DFT results

crystal; space group; functional; result; experiment
Ca-Mg-Bi compound CaMg2Bi2; P-3m1; DFT (PBE); "density ρ 5.487 g/cm^3; mean nearest-neighbour distance 3.023 Å; lattice constant a 4.787 Å; cell length c 7.726 Å; mean Bi-site bond distance (CN = 7) 3.117 Å"; density 5.8 g/cm³ (Al2CaSi2 type, direct density measurement), a = 4.733, c = 7.678 Å (CaAl2Si2 type, trigonal, 300 K, neutron powder diffraction)
GaAl3N4; Cm; DFT (PBEsol); "density ρ 4.014 g/cm^3; mean nearest-neighbour distance 1.897 Å"; -
lead germanide PbGe; P-3m1; r2SCAN meta-GGA; "density ρ 7.289 g/cm^3; mean nearest-neighbour distance 2.668 Å; lattice constant a 4.473 Å; cell length c 14.72 Å; mean Pb-site bond distance (CN = 4) 2.782 Å"; -
La2TiBiO6; P4/mmm; DFT (PBEsol); "density ρ 7.199 g/cm^3; mean nearest-neighbour distance 2.158 Å; lattice constant a 4.209 Å; cell length c 8.213 Å; mean Bi-site bond distance (CN = 6) 2.155 Å"; -